Simulation summary

With DFT-PBE, we obtain for MoNbO5 (Amm2) (-1.5% [001] uniaxial strain, lateral dimensions fixed) a net magnetization of 0.08 μ_B/atom.

With RPBE, we obtain for CrZrHfN3 (P3m1) (in the HfZrTiN3 lattice) a net magnetization of 0.39 μ_B/atom.

With PBE+U, we obtain for GdEu2Rh7B2 (P63/mmc) a net magnetization of 1.76 μ_B/atom.

With DFT-PBE, we obtain for Mn4LiO8 (R-3m) a net magnetization of 0.85 μ_B/atom.

Calculations on NiPtCo6 (P4/mmm) with DFT (LDA) yield a net magnetization of 1.31 μ_B/atom.

With SCAN, we obtain for Zr2SnMoTe8 (P2/m) (remark: not the ground state) a net magnetization of 0.11 μ_B/atom.

With DFT-r2SCAN, we obtain for MnAg2O2F (P-3m1) a net magnetization of 0.66 μ_B/atom.

With DFT-PBE, we obtain for InAuGd (P-62m) (+4.5% [11-20]/[0001] shear strain) a net magnetization of 2.38 μ_B/atom.

With DFT-PBEsol, we obtain for nickel orthotellurate (R3) ((0001) biaxial strain, ε∥ = -3%, ε⊥ = 0) a net magnetization of 0.20 μ_B/atom.

With DFT-PBE, we obtain for Ni6B2Pb5 (P-62m) a net magnetization of 0.00 μ_B/atom.

Calculations on Bi2FeAlO6 (P4/mmm) with DFT-PBE yield a net magnetization of 0.25 μ_B/atom.

With DFT-r2SCAN, we obtain for Co2NCl (P3m1) a net magnetization of 0.98 μ_B/atom.

Calculations on AuNi (R-3m) with DFT-PBEsol yield a net magnetization of 0.16 μ_B/atom.

With DFT-PBE, we obtain for ZnMnTe2 (Cm) a net magnetization of 0.00 μ_B/atom.

With revPBE, we obtain for Cu3ZnF8 (Cmmm) a net magnetization of 0.25 μ_B/atom.

With DFT-PBEsol, we obtain for CuGaInO4 (R3m) (+0.75% [11-20] uniaxial strain) a net magnetization of 0.14 μ_B/atom.

Calculations on FeZrBa2O6 (Fm-3m) (external pressure of 12 GPa) with DFT-PBEsol yield a net magnetization of 0.20 μ_B/atom.

With DFT-PBE, we obtain for Ni3Rh3Mn2 (P-4m2) a net magnetization of 0.82 μ_B/atom.

Calculations on Ba3MnGaO6 (R-3c) with PBE+U yield a net magnetization of 0.36 μ_B/atom.

Calculations on Fe3ZnC (Pm-3m) with DFT-PBE yield a net magnetization of 0.82 μ_B/atom.

Calculations on GaMn5CrGe (Amm2) with SCAN (remark: doubtful) yield a net magnetization of 0.99 μ_B/atom.

With DFT-PBE, we obtain for AgPtMnGe (F-43m) a net magnetization of 1.04 μ_B/atom.

Calculations on TaVO4 (I-4m2) (ferromagnetic order) with DFT-PBEsol yield a net magnetization of 0.32 μ_B/atom.

Calculations on LiCoPO4 (Pnma) (+3% uniaxial strain along [010]) with DFT-PBE yield a net magnetization of 0.43 μ_B/atom. Measurements on unstrained LiCoPO4 (olivine, orthorhombic, Pnma) find a saturation moment per atom of 0.5143 μB (along b, pulsed-field magnetization).